Calculated properties

compound	symmetry	case	functional	result	experimental value
Sn4TiS4Se6	P3m1	+2.25% biaxial strain in the (0001) plane	HSE06+D3(BJ)	theoretical E_g (direct) 0.930 eV; energy difference ΔE with respect to the unstrained lattice 10.61 meV per atom; mean in-plane normal stress in the tension-positive convention 3.195 GPa	-
AlAs₄Ga₂In	Amm2, orthorhombic	-2% uniaxial strain along [100]	DSH	theoretical E_g (direct) 1.349 eV	-
LiAlTe2	P-3m1	-	B1WC	theoretical E_g (direct) 2.068 eV	-
Cd₂MgO₄Zn	R3m, rhombohedral	-	PBE0+SOC	theoretical E_g (direct) 2.159 eV	-
copper nitride	Pm3̄m, cubic	+3% uniaxial strain along [111], other dimensions held	CAM-B3LYP	theoretical E_g (direct) 4.425 eV; energy difference ΔE with respect to the unstrained lattice 5.519 meV per atom; applied uniaxial stress (σ > 0 for tension) 4.104 GPa	Cu3N (Pm-3m): smallest direct gap = 1.9 eV (direct Tauc gap, N-rich film sputtered in N2+Ar at 5.0 Pa, surface oxidised, transmission)
rock-salt potassium fluoride	-	+1.6% biaxial strain in the (111) plane	DFT (PBEsol)	theoretical E_g (direct) 6.022 eV	unstrained KF (Fm-3m): band gap = 10.8 eV
GaIn₃S₃Se₃	R3, rhombohedral	-1% biaxial strain in the (0001) plane	HSE06 hybrid DFT	theoretical E_g (direct) 0.425 eV; energy difference ΔE with respect to the unstrained lattice 2.257 meV per atom; mean in-plane normal stress in the tension-positive convention -1.597 GPa	-
CsLuSe₂	P6₃/mmc, hexagonal	-	DFT (PBEsol)	theoretical E_g (direct) 2.403 eV	-
AlO₄W	C2/m, monoclinic	+0.5% biaxial strain in the (010) plane	HSE06 hybrid DFT	theoretical E_g (direct) 2.381 eV; energy difference ΔE with respect to the unstrained lattice 0.807 meV per atom; mean in-plane normal stress in the tension-positive convention 2.613 GPa	-
HgTe₂Zn	P4̄m2, tetragonal	-3% biaxial strain in the (001) plane	SOGGA11-X	theoretical E_g (direct) 2.523 eV	-
FrCs3Br4	Cmmm	-2.25% biaxial strain in the (010) plane	r²SCAN+D3(BJ)-ATM	theoretical E_g (direct) 4.869 eV	-
MgTe₂Zn	I4̄2d, tetragonal	-	HSE06 hybrid DFT	theoretical E_g (direct) 2.684 eV	-
β-gallium nitride	-	at 8 GPa	HSEsol	theoretical E_g (direct) 3.418 eV	GaN (zincblende, F-43m) at ambient pressure: band gap = 3.23 eV (direct, modulated photoreflectance)
Br₂ClHK₄	P2/m, monoclinic	+2.25% biaxial strain in the (001) plane, other dimensions held	M06-SX	theoretical E_g (direct) 5.073 eV	-
Ca2SnF8	C2/m	+0.75% shear strain between [010] and [001]	HSE06 hybrid DFT	theoretical E_g (direct) 7.080 eV	-
Au₃O₆ScY₂	C2/m, monoclinic	-	vdW-DF2	theoretical E_g (direct) 2.575 eV	-
GeSi₃	P3m1, trigonal	+2.4% biaxial strain in the (0001) plane, other dimensions held	GFN1-xTB (tight binding)	theoretical E_g (direct) 0.584 eV	-
Ca₂CdSTe₂	Immm, orthorhombic	on the lattice of Ca2MgTe2S	BEEF-vdW	theoretical E_g (direct) 1.564 eV	-
BaFMgN	P4/nmm, tetragonal	-	HSE06 hybrid DFT	theoretical E_g (direct) 3.582 eV	-
Ge₂SiSn	P4̄m2, tetragonal	-0.75% biaxial strain in the (001) plane	PBE0	theoretical E_g (direct) 1.439 eV	-
AsMg₂Na₂Sb	P4mm, tetragonal	-	HSE06 hybrid DFT	theoretical E_g (direct) 1.396 eV	-
Cl₆Na₂PbSn	R3, rhombohedral	-3% uniaxial strain along [0001]	HSE06 hybrid DFT	theoretical E_g (direct) 4.475 eV	-
Lu₅O₉Y	P3m1, trigonal	on the lattice of La5YO9	TASK	theoretical E_g (direct) 4.940 eV	-
Al₂As₃In	P3m1, trigonal	-	DFT-LDA	theoretical E_g (direct) 0.860 eV	-
AsB₂Sb	R3m, rhombohedral	+1.5% uniaxial strain along [1-100]	GW (G₀W₀@HSE06)	theoretical E_g (direct) 2.145 eV	-
Cd₂K₂OSe₂	C2/m, monoclinic	+1.5% biaxial strain in the (010) plane	GW (G₀W₀@r²SCAN)	theoretical E_g (direct) 2.517 eV	-
zinc-blende ZnTe	-	+1.6% uniaxial strain along [111], other dimensions held	PBEsol+D3(BJ)	theoretical E_g (direct) 1.325 eV	unstrained ZnTe (F-43m): band gap = 2.2 eV (approximate)
H₂S₃SeY₂	Pm, monoclinic	+1.5% uniaxial strain along [010]	r²SCAN+D3(BJ)	theoretical E_g (direct) 2.734 eV	-
In2AlGaS4	Cm	+1% biaxial strain in the (010) plane	HSE06 hybrid DFT	theoretical E_g (direct) 2.183 eV	-
C₃N₆Y₂	C2/m, monoclinic	-	DFT (PBEsol)	theoretical E_g (direct) 2.551 eV	-
Ga₃P₂Sb	Cm, monoclinic	-	AK13	theoretical E_g (direct) 0.724 eV	Ga3P2Sb (alloy, F-43m): band gap = 1.7 eV (film, spectroscopic ellipsometry)
Ca4SSe3	P4/mmm	-	r2SCAN meta-GGA	theoretical E_g (direct) 2.554 eV	-